defect chalcopyrite CdGa2Se4 (space group I-4), +3% biaxial strain in the (001) plane by r2SCAN -> calculated smallest direct gap 1.823 eV; vs measured: unstrained CdGa2Se4 (thiogallate, I-4): smallest direct gap = 2.32 eV (300 K, allowed transition, optical)
NbSeSCl2, isolated sheet by PBE -> electron affinity 3.75 eV
TiWTaC3 (space group P3m1), -0.5% biaxial strain in the (0001) plane by LDA -> density of states within about 0.2 eV of the Fermi level 0.344 states/eV per atom
MnRu (space group Pm-3m) by r²SCAN+rVV10 -> net moment 1.57 μB/atom
CoCd2TeO6 (space group Fm-3m) by PET-OMat-S (machine-learned potential) -> lowest optical phonon at the zone centre (negative if imaginary) -303.9 cm⁻¹
Cu6Ir3Pt (space group P-6m2), at 8 gigapascals by PBEsol -> calculated band gap 0.00 eV
MnPtNi6 (space group P4/mmm) by revPBE -> density of states within about 0.2 eV of the Fermi level 1.387 states/eV per atom, spin polarisation near the Fermi level -55.96 %, largest spin moment on one atom 3.285 μB
Mg2In2O5 (space group P63/mmc) by MACE-MPA-0 (machine-learned potential) (remark: without LO-TO splitting) -> top optical phonon 645 cm-1
Ba2GaSbO6 (space group P4/mmm) by PBEsol -> calculated band gap 0.00 eV
Cu4In3Sn (space group Pmm2), under uniaxial strain of -1% in the [100] direction by PBEsol -> volume 17.6 Å³/atom
InBN2 (space group R3m) by HSE03 -> calculated band gap 1.69 eV
ScYAl2O6 (space group P4/mmm) by r²SCAN+rVV10 -> hole mass (harmonic mean over directions) 0.714 m_e
ReIrCu2N6 (space group R-3), at 8 gigapascals by LDA -> volume 9.6 Å³/atom
PtIn2 (space group Fm-3m), +1% biaxial strain in the (001) plane by PET-OMat-S (machine-learned potential) -> energy relative to the unstrained cell 1.300 meV/atom, mean in-plane stress, positive in tension 0.913 GPa
TaPtTe4 (space group P2/m) by PW91 -> density of states within about 0.2 eV of the Fermi level 0.614 states/eV per atom
ZrTaSi2 (space group Pmm2), at 2.5 gigapascals by PBE -> volume 16.6 Å³/atom
GeSi3 (space group P3m1), -2% biaxial strain in the (10-10) plane by LDA -> lattice constant c 6.222 Å, density 3.308 g/cm³, mean distance to the nearest neighbour 2.327 Å, shortest distance from Ge to its first shell of neighbours 2.342 Å, longest distance from Ge to its first shell of neighbours 2.360 Å, strain normal to the (10-10) plane 1.076 %
B2 YZn (space group Pm-3m) by SevenNet-0 (machine-learned potential) (remark: without LO-TO splitting) -> top optical phonon 110 cm-1
Cd6Se5Te (space group Cm), (010) plane strained biaxially by +2.25% by PBE0@PBE -> calculated band gap 1.53 eV
YZrS2 (space group R-3m), at 6 GPa by SevenNet-0 (machine-learned potential) (remark: doubtful: it relaxed to a cell whose proportions differ from the given one's by over 8%) -> volume 18.6 Å³/atom
KLiSnN2 (space group P-4m2), +0.5% biaxial strain in the (100) plane by GW (G0W0@PBEsol) -> calculated smallest direct gap 1.375 eV
Ba2LaTaO6 (space group P4/mmm) by TPSS -> energy of formation -2.89 eV/atom
InGaCuO4 (space group R3m), under uniaxial strain of +1.5% in the [11-20] direction by PBEsol -> net moment 0.14 μB/atom
Li3PSeS3 (space group Ama2) by PBE -> energy of formation -0.89 eV/atom
In2Al2SbPAs2 (space group P1), P1-type order, 67% pairs of dissimilar atoms by r2SCAN -> volume 26.2 Å³/atom
NbP (niobium monophosphide) (space group P63/mmc), initial structure: wurtzite by AM05 -> density of states within about 0.2 eV of the Fermi level 0.491 states/eV per atom, shear modulus (Hill average) 42.14 GPa, Young's modulus (Hill average) 115.4 GPa, energy relative to the I41md structure 535.1 meV/atom, Poisson's ratio (Hill average) 0.369
Cu3SbSe4 (space group R3m), at 1.5 gigapascals by r2SCAN -> volume 22.2 Å³/atom; vs measured: Cu3SbSe4 (I-42m) at ambient pressure: volume = 22.59 Å³/atom (diffraction)
TiCo (space group Pm-3m), (001) plane strained biaxially by -0.75% by r2SCAN -> density of states within about 0.2 eV of the Fermi level 0.607 states/eV per atom, mean Fermi velocity 4.191 10⁵ m/s, spin polarisation near the Fermi level 64.81 %, largest spin moment on one atom 1.347 μB, energy relative to the unstrained cell 1.794 meV/atom, mean in-plane stress, positive in tension -2.362 GPa
Fe2Co3Ni3 (space group P4mm) by PBEsol -> volume 10.6 Å³/atom
SrMgBr4 (space group P4/mmm) by HSE06 -> calculated band gap 2.97 eV
Sc2GaN3 (space group I4/mmm) by PET-MAD-S 1.6 (machine-learned potential) -> volume 10.8 Å³/atom
LuOs2Si2 (space group I4/mmm), +1.5% biaxial strain in the (100) plane by r2SCAN -> lattice constant c 9.611 Å, density 12.22 g/cm³, mean distance to the nearest neighbour 2.528 Å, shortest distance from Si to its first shell of neighbours 2.375 Å, longest distance from Si to its first shell of neighbours 2.459 Å, strain normal to the (100) plane -1.245 %; vs measured: unstrained LuOs2Si2 (I4/mmm): a = 4.12, c = 9.573 Å